[PET-OMat-S (machine-learned potential)] tetragonal Co₂Cu (space group P4/mmm): mean atomic volume = 13.7 Å³/atom
[PBEsol] cubic AlN₄Y₃ (space group P4̄3m): mean atomic volume = 15.7 Å³/atom
[PET-OMat-S (machine-learned potential)] hexagonal C₂N₃Nb₄Ta (space group P6̄m2): mean atomic volume = 11.3 Å³/atom
[Stillinger-Weber (force field)] zinc-blende ZnS (space group F4̄3m), -0.75% [111] uniaxial strain: mean atomic volume = 19.7 Å³/atom; vs lab value: unstrained ZnS (F-43m): volume = 19.09 Å³/atom (diffraction)
[PBEsol] Hg2CuSn (space group Fm-3m): mean atomic volume = 20.7 Å³/atom
[GFN1-xTB (tight binding)] orthorhombic HfO₈Ti₃ (space group Cmmm), +1.5% [010] uniaxial strain: mean atomic volume = 9.8 Å³/atom
[PBEsol] orthorhombic AuCuO (space group Cmme): mean atomic volume = 14.8 Å³/atom
[BLYP] tetragonal Pb₅SSeTe₃ (space group I4mm), +1.6% [001] uniaxial strain: mean atomic volume = 37.3 Å³/atom